Simulation summary

Formula; Space group; Case; Method; Calculated band gap [eV]; experimental value
Fe4GaOs2Sn; Amm2; biaxially strained by -1.2% in the (010) plane; DFT (LDA); 0.00; -
NbSTe; Cm; pressure: 1.5 GPa; hybrid DFT (HSE06); 0.00; -
Ti3SeTe5; P3m1; +4.5% shear strain between [1-100] and [11-20]; mBEEF; 0.00; -
GaNb6Sn; Pm-3; with the lattice vectors of Nb6AlGa; MS2; 0.00; -
Cs2NaInCl6; Fm-3m; -; r2SCANh; 4.53; optical gap 4.9 eV (powder, UV-vis absorption)
InAlBSb3; Cc; -; DFT (LDA); 0.00; -
Ge2PbSe2Te; P3m1; -; hybrid DFT (HSE06); 0.80; -
AsAu2Se; R-3m; -; HSE12s; 0.00; -
Hf4PdPt; P4/mmm; -; WC; 0.00; -
GeHfS4; I41/a; -; evGW0@r2SCAN; 1.15; -
Ag3AuCd2O8; P-1; -3.6% biaxial strain parallel to (010), zero out-of-plane strain; DFT (r2SCAN); 1.06; -
Cd2Mn2SSe3; P1; -1.2% [001] uniaxial strain; GW (G₀W₀@r2SCAN); 2.26; -